We ran r²SCAN on γ′-Ni₃Al (Pm3̄m) (+1% axial strain in the [001] direction) and found that its DOS near EF (about ±0.2 eV) is 0.559 states/eV per atom, its mean Fermi velocity ⟨vF⟩ is 3.147 10⁵ m/s, its spin polarization near EF is -62.62 %, its maximum local spin moment is 0.349 μ_B, its E_strained − E_unstrained is 0.537 meV per atom and its σ_uniaxial (tensile > 0) is 1.558 GPa. Experiment gives unstrained Ni3Al (cubic Cu3Au type (L1_2), Pm-3m) an ordered moment of 0.075 μB (for Ni, magnetisation).